DFT results

revPBE+D3 predicts that bertrandite Be<sub>4</sub>Si<sub>2</sub>O<sub>7</sub>(OH)<sub>2</sub> has a formation energy per atom of -2.37 eV atom⁻¹. r²SCAN0 gives CuAu-I-type MnPt a cell length a of 2.888 angstrom and a cell length c of 3.617 angstrom. As measured, MnPt (P4/mmm) has a = 2.726, c = 3.712 Å (diffraction). r²SCAN+rVV10 predicts that Ce6Si4S17 (space group P-1) has a formation energy per atom of -1.72 eV atom⁻¹. DFT (PBE) gives pyrite-type PtSb2 (space group Pa-3) a cell volume per atom of 23.5 Å3/atom. Experiment gives PtSb2 (Pa-3) a volume of 22.28 Å³/atom (diffraction). PBE+D3 gives rock-salt YbTe a cell length a of 6.181 angstrom. As measured, it has a = 6.361 Å (NaCl type, 298 K). HSE06 hybrid DFT predicts that NaI (space group Fm-3m, #225) has a calculated lowest direct bandgap of 4.65 eV. As measured, NaI (Fm-3m) has an optical gap of 5.6 eV (lowest absorption peak). r²SCAN+D3 gives CsOs<sub>2</sub>O<sub>6</sub> (space group Fd-3m, #227) an Os spin moment of 0.64 μ_B. r²SCAN0 gives CaC2 (space group I4/mmm) a formation energy per atom of -0.14 eV atom⁻¹. In experiments on CaC2 (I4/mmm), the formation enthalpy is -62.7 kJ/mol (298 K). BLYP predicts that CuH (space group P6<sub>3</sub>mc, #186) has a K<sub>0</sub> of 91 GPa. Experimentally, it has a bulk modulus of 72 GPa (wurtzite, powder, equation of state from earlier experiment). DFT (PBE) gives B2 LuIr an Ir spin moment of 0.00 μ_B. RPBE predicts that zinc-blende AlN has a cell volume per atom of 10.9 Å3/atom. Experimentally, AlN (P63mc) has a volume of 10.43 Å³/atom (diffraction). SCAN gives alpha-SnSe a calculated lowest direct bandgap of 1.23 eV. As measured, it has a smallest direct gap of 1.05 eV (orthorhombic layered Pmcn, 300 K, polarised white-light reflection/transmission).